How well do first-principles methods describe elpasolite Rb2NaScF6?

Lattice constant a. Experiment gives 8.61 Å (powder X-ray diffraction). Calculations give 8.564 Å with r²SCAN and 8.587 Å with PBEsol.